Computed values

compound; space group; system; observed; theory; remark; result
Sr2CuO3; #71; (010) plane strained biaxially by +2%, remaining dimensions unchanged; -; PET-OMAD-S (machine-learned potential); -; softest optical mode frequency at q = 0 (negative if unstable) 110.0 cm-1
Pd3Cu2AuIn6; #148; -; -; DFT (PBEsol); -; ΔEf -0.2 eV per atom
BaCO3; #160; (0001) in-plane biaxial strain of +1%; -; HSEsol; -; "calculated direct gap Eg,dir 6.597 eV; E_strained − E_unstrained 0.891 meV atom⁻¹; mean in-plane stress σ∥ (positive = tensile) 1.052 GPa"
Y2CuAgSe4; Cm; -; -; DFT-LDA; -; ΔEf -1.2 eV per atom
BaTiO3; Amm2; +1.5% shear strain between [001] and [010]; unstrained BaTiO3 (Amm2): highest zone-centre phonon 532 cm⁻¹ (Raman scattering); DFT (PBEsol); without LO-TO splitting; highest phonon wavenumber at q = 0 (without LO–TO splitting) 521 cm-1
Ce2TiAlO6; #148; -; -; r2SCAN meta-GGA; -; cell volume per atom 11 Å³ per atom
InGaAl2O6; #148; uniaxially strained by -0.5% along [0001]; -; HSE06+BSE; -; refractive index at 589 nm including excitonic effects 1.950
SrGaSn3; #107; -; -; SOGGA11; -; ΔEf -0.5 eV per atom
fcc Ag; -; uniaxially strained by -0.8% along [111]; -; SCAN; -; "in-plane ρλ product 8.491 10⁻¹⁶ Ω m²; ρλ along the c-axis 8.379 10⁻¹⁶ Ω m²; E_strained − E_unstrained 0.436 meV atom⁻¹; σ (uniaxial, tension positive) -0.992 GPa"
CsO; #64; uniaxially strained by +2.25% along [010]; -; DFT (PBEsol); -; calculated direct gap Eg,dir 1.882 eV
YScAuAg; #216; -; -; vdW-DF3-opt1; -; ΔEf -0.6 eV per atom
L10 TiAl; -; -; -; r2SCAN+D3(BJ)-ATM; -; average DOS within approximately ±0.4 eV of the Fermi level 0.806 states/eV per atom
HfAuIn; #216; -; -; DFT (PBEsol); -; "polycrystalline Poisson's ratio ν (Hill average) 0.300; polycrystalline longitudinal sound velocity 4.040 km/s; shear sound speed (polycrystalline) 2.158 km/s; Debye temperature from elastic constants 257.1 K"
BeMgCd2Te4; #111; (001) in-plane biaxial strain of -0.8%; -; PET-OMAD-S (machine-learned potential); -; "E_strained − E_unstrained 0.551 meV atom⁻¹; mean in-plane stress σ∥ (positive = tensile) -0.381 GPa"
WRu3Al2; #123; (100) in-plane biaxial strain of -1%; -; HISS; -; cell volume per atom 13 Å³ per atom
MgAg2Te2; #164; -; -; DFT (PBEsol); doubtful; CBM effective mass 0.19 m_e
KN3; R-3m; -; KN3 (I4/mcm): formation enthalpy -0.33 kcal/mol; RPA@r2SCAN; -; ΔEf 0.0 eV per atom
ScSn; #63; -; -; DFT (PBEsol); -; "softest optical mode frequency at q = 0 (negative if unstable) 70.74 cm-1; electron-phonon coupling constant λ 0.288; electron MFP at room temperature 7.673 nm"
ordered SrSb2.5As0.5; #8; -; -; HSE06 hybrid DFT; doubtful: it includes the strain energy of another functional's geometry; ΔEf -0.5 eV per atom
FeCoNi2; #123; -; -; r2SCAN meta-GGA; -; cell volume per atom 11 Å³ per atom
B2 CoGa; #221; under +6.75% shear between [001] and [110]; -; r2SCAN meta-GGA; without LO-TO splitting; highest phonon wavenumber at q = 0 (without LO–TO splitting) 290 cm-1
ordered Mg0.25Hg0.75S; #156; -; -; PBEsol0; -; calculated direct gap Eg,dir 1.562 eV
PtSeTe; #164; -; -; HSE06 hybrid DFT; -; calculated energy band gap 0.0 eV
FeCo2Al4; #139; -; -; MACE-MPA-0 (machine-learned potential); -; cell volume per atom 13 Å³ per atom